Simulation summary

At the HSE level, BeAlSiO4(OH) in #14 shows a calculated bandgap of 7.53 eV.
According to vdW-DF2, Na2IrO3 (sodium iridium oxide) in #12 has a net magnetization of 0.17 μB/atom.
Measurements on PrAs (Fm-3m) find a formation enthalpy of -73.4 kcal/mol (NaCl structure). According to rVV10, PrAs (praseodymium arsenide) in #225 has a ΔH_f of -1.48 eV per atom.
Measurements on BeAl2O4 (Pnma) find a static permittivity of 8.93 (chrysoberyl). At the revPBE level, olivine-type BeAl2O4 shows an ε_s of 9.9.
Experimentally, Na2ZnSn2S6 (Fdd2) has a volume of 25.28 Å³/atom (293 K, diffraction). According to HSE, Na2ZnSn2S6 (sodium zinc tin sulfide) in #43 has an atomic volume of 26.1 Å^3/atom.
Measurements on LaPO4 (P21/c) find a formation enthalpy of -1994 kJ/mol (powder, 298 K, oxide melt solution calorimetry). At the r2SCANh level, LaPO4 in P21/c shows a ΔH_f of -3.34 eV per atom.
According to vdW-DF3-opt2, Bi3O4Cl in #15 has an a-axis length of 19.257 Å, a unit cell dimension b of 5.683 Å, a c lattice constant of 5.691 Å and a unit-cell angle β of 107.11 deg.
At the r2SCAN+D4 level, Na7Co2O6 (sodium cobalt oxide) in #15 shows an a-axis length of 14.511 Å, a unit cell dimension b of 5.695 Å, a c lattice constant of 10.474 Å and a unit-cell angle β of 105.35 deg.
According to HSE06+D3, pyrite FeS2 in #205 has a calculated direct band gap of 2.57 eV.
In the lab, Ti3GeC2 (P63/mmc) shows a shear modulus of 142 GPa, a Young's modulus of 340 GPa and a Poisson's ratio of 0.19 (300 K, ultrasonic pulse echo). According to BEEF-vdW, Ti3GeC2 in #194 has an aggregate shear modulus of 129 GPa, an E_iso of 311 GPa, a Poisson's ratio of a randomly oriented polycrystal of 0.203, a C11 of 350 GPa, a C12 of 88.8 GPa and a C13 of 91.3 GPa.
According to vdW-DF3-opt2, gamma-Ge3N4 in #227 has a C33 of 361 GPa, a C44 of 219 GPa and a C66 of 219 GPa.
According to rVV10, orthorhombic LiGaSe2 has a ΔH_f of -0.89 eV per atom.
When LaRu2 (Fd-3m) is measured, the volume is 19.10 Å³/atom (diffraction). According to rVV10, C15 LaRu2 has an atomic volume of 19.7 Å^3/atom.
Experimentally, Li2ZnGe (F-43m) has a = 6.114 Å (cubic, single crystal, 173 K, single-crystal X-ray diffraction). At the LAK level, Li2ZnGe in F-43m shows an a-axis length of 6.148 Å.
At the RPBE level, K3GdF6 in P21/c shows an atomic volume of 21.5 Å^3/atom.
In experiments on PbF2 (Fm-3m), the highest zone-centre phonon is 257 cm⁻¹ (300 K, Raman scattering). At the BEEF-vdW level, beta-PbF2 (remark: without LO-TO splitting) shows a highest Γ-point phonon frequency of 234 cm-1.